C3H4N6O2 (P21/c): calculated and measured properties

Volume: calculated: r²SCAN+rVV10 9.54 Å³/atom | expt.: 10.23 Å³/atom (295 K, diffraction)